Simulation summary

AsBInN (P3m1) by PET-OMat-S (machine-learned potential) -> mean atomic volume 15.3 Å³ per atom
SnPtS4 (P2/m), sheet, 1 layer by PBE+D3(BJ) -> electron effective mass m* 0.53 m_0
hexagonal-diamond Ge (P63/mmc), (10-10) surface, 6.9 Å film, hydrogen-capped by DFT (LDA) -> electron affinity 3.06 eV
Al5BiSb4 (I-4m2), neutral Al self-interstitial (Al_{i}), simulation box of 50 atoms by r2SCAN+D4 -> theoretical width of the largest electronic gap close to E_F 0.936 eV, theoretical energy separation between the highest filled and lowest empty states 0.000 eV
antifluorite diberyllium boride, (111) surface plane, d_slab = 10.6 Å by RPBE (remark: doubtful: it includes the strain energy of another functional's geometry) -> surface energy σ 2.16 J/m^2
Cu2Zn (C2/m) by PET-MAD-S 1.6 (machine-learned potential) -> mean atomic volume 12.2 Å³ per atom
AlBN2 (Cm), (010) surface plane, d_slab = 5.3 Å by optB88-vdW -> valence band maximum below the vacuum level 5.21 eV
AsPSnZn (Cc), neutral P antisite on the Sn site (P_{Sn}), 32-site supercell, all Δμ = 0 relative to the elemental phases by r2SCAN+D3(BJ)-ATM (remark: doubtful: it includes the strain energy of another functional's geometry) -> formation enthalpy 1.65 eV
AuAg (P-6m2), (11-20) surface, 8.6 Å film by DFT-PBEsol -> mean nearest-neighbor separation 2.772 Å, extent of the slab's atomic coordinates along the surface normal 7.077 Å, shortest interatomic distance 2.717 Å
AlN (Fm-3m), (001) surface, 16.2 Å film by DFT-PBE (remark: doubtful: it includes the strain energy of another functional's geometry) -> surface energy σ 1.25 J/m^2
CdI2-type iron(II) bromide by DFT-HSE06 -> largest atomic spin magnetic moment 3.633 μ_B [expt.: ordered moment = 3.9 μB (for Fe)]
AlGa4In2O12Sc (P1) by DFT-r2SCAN (remark: doubtful: it includes the strain energy of another functional's geometry) -> ΔH_f -2.28 eV/atom
KIn3 (Fm-3m) by TPSS (remark: doubtful) -> density of states N(E) averaged over approximately E_F ± 0.4 eV 0.338 states/eV per atom
cubic cobalt diselenide, (001) surface plane, d_slab = 8.8 Å by DFT-PBEsol -> net spin moment 0.14 μ_B/atom
PbSSnTe (R3m) by DFT-PBEsol (remark: doubtful: the gap is so narrow that the bands may be crossed or inverted) -> theoretical E_g 0.09 eV
K2MoO6Ru (P4/mmm), neutral H interstitial defect (H_{i}), 30-site supercell, all Δμ = 0 relative to the elemental phases by DFT-PBEsol (remark: doubtful: it includes the strain energy of another functional's geometry) -> formation enthalpy -0.21 eV
SbTe2 (P-3m1), neutral Sb vacancy, 27-atom cell, Te-rich by MACE-MPA-0 (machine-learned potential) (remark: doubtful: it relaxed to a cell whose proportions differ from the given one's by over 8%) -> formation enthalpy 1.25 eV
W2MoSi6 (C222), neutral H interstitial, 36-atom cell, from the pure elements by DFT (LDA) (remark: doubtful: it includes the strain energy of another functional's geometry) -> formation enthalpy 1.75 eV
KCl (potassium chloride), (110) surface plane, d_slab = 6.8 Å by DFT-PBE (remark: doubtful) -> mean nearest-neighbor separation 3.126 Å
HfO4V (Cmmm), (010) surface plane, d_slab = 6.6 Å by HSEsol (remark: doubtful: this k-mesh is coarse for a metal) -> electron affinity 4.95 eV
Ni7Si4 (P-6m2) by DFT-PBE -> cell parameter a 3.862 Å, unit-cell parameter c 9.847 Å
Ge3Si8Sn (P1), neutral O interstitial defect (O_{i}), 24-site supercell, all Δμ = 0 relative to the elemental phases by DFT (LDA) (remark: doubtful: it includes the strain energy of another functional's geometry) -> formation enthalpy -3.15 eV
CuSe4Zr2 (I4_1/amd) by DFT-PBEsol -> cell parameter a 7.620 Å, unit-cell parameter c 10.78 Å
AlCoLi2O4 (C2/m) by DFT-PBEsol -> ρ 4.271 g cm⁻³, mean nearest-neighbor separation 1.940 Å, cell parameter a 9.530 Å, lattice constant b 2.804 Å, unit-cell parameter c 4.835 Å, β angle of the conventional unit cell 99.65 °